Computed values

DFT (LDA) run on Pb6PAs3 (R-3m) finished: cell volume per atom = 30.7 Å^3/atom
PET-MAD-S 1.6 (machine-learned potential) run on Li2ScTaS4 (P2/m), +1.5% uniaxial strain along [010] finished: cell volume per atom = 16.9 Å^3/atom
SevenNet-l3i5 (machine-learned potential) run on Cu2Au (P63/mmc), at a pressure of 6 GPa finished: cell volume per atom = 13.6 Å^3/atom
MACE-MPA-0+D3(BJ) (machine-learned potential) run on ZrSnSe4 (P-3m1), (0001) in-plane biaxial strain of +2.4% finished: cell volume per atom = 26.2 Å^3/atom
SCAN run on SiO2 (P213) finished: cell volume per atom = 14.8 Å^3/atom [measured: volume = 15.29 Å³/atom (diffraction)]
DFT (r2SCAN) run on Rb2PbO3 (Cmcm) finished: cell volume per atom = 20.4 Å^3/atom [measured: Rb2PbO3 (Cmc21): volume = 20.34 Å³/atom (diffraction)]
DFT (PBE) run on delafossite AgTaN2 finished: cell volume per atom = 13.7 Å^3/atom
DFT (LDA) run on WSSe (P-3m1) finished: cell volume per atom = 18.2 Å^3/atom
DFT (PBEsol) run on GaAl3N4 (P-43m), (001) in-plane biaxial strain of -3% finished: cell volume per atom = 10.4 Å^3/atom
PBE+D3(BJ) run on HfPtS4 (P2/m) finished: cell volume per atom = 19.8 Å^3/atom
DFT (PBE) run on CaTi4O8 (R-3m) finished: cell volume per atom = 13.3 Å^3/atom
PET-OMAD-S (machine-learned potential) run on WTiO4 (Cmmm), ε_[100] = -1%, uniaxial finished: cell volume per atom = 10.7 Å^3/atom
DFT (PBE) run on MgZnO2 (R3m) finished: cell volume per atom = 12.5 Å^3/atom
PET-OMAD-S (machine-learned potential) run on SiC (P-6m2) finished: cell volume per atom = 8.9 Å^3/atom [measured: SiC (24-layer polytype, R3m): volume = 10.37 Å³/atom (diffraction)]
PBE+D3(BJ) run on SiPBr (Ima2), ε_[001] = +1%, uniaxial finished: cell volume per atom = 26.4 Å^3/atom
PET-OMat-S (machine-learned potential) run on CoNi3Si8 (C2/m), ε_[010] = -1%, uniaxial finished: cell volume per atom = 13.1 Å^3/atom
DFT (PBE) run on Sr2TiNbO6 (P4/mmm), (001) in-plane biaxial strain of -2% finished: cell volume per atom = 12.5 Å^3/atom
PBE+D3(BJ) run on SbB5N6 (R32) finished: cell volume per atom = 10.4 Å^3/atom
DFT (r2SCAN) run on rock-salt InP (Fm-3m) finished: cell volume per atom = 20.7 Å^3/atom [measured: InP (F-43m): volume = 25.03 Å³/atom (diffraction)]
DFT (PBE) run on Cu3TeS3Cl (R3m), (11-20) in-plane biaxial strain of +0.5% finished: cell volume per atom = 20.7 Å^3/atom [measured: unstrained Cu3TeS3Cl (R3m): volume = 20.25 Å³/atom (diffraction)]
DFT (PBEsol) run on beta-TeO3 finished: cell volume per atom = 11.7 Å^3/atom [measured: volume = 11.27 Å³/atom (diffraction)]
MACE-MPA-0 (machine-learned potential) run on TiVSi2 (Immm), ε_[001] = +3%, uniaxial finished: cell volume per atom = 13.7 Å^3/atom
PET-OMat-S (machine-learned potential) run on HfZrWMo3 (R3m) finished: cell volume per atom = 18.3 Å^3/atom
DFT (r2SCAN) run on MgCdCu2O4 (Pm) finished: cell volume per atom = 12.4 Å^3/atom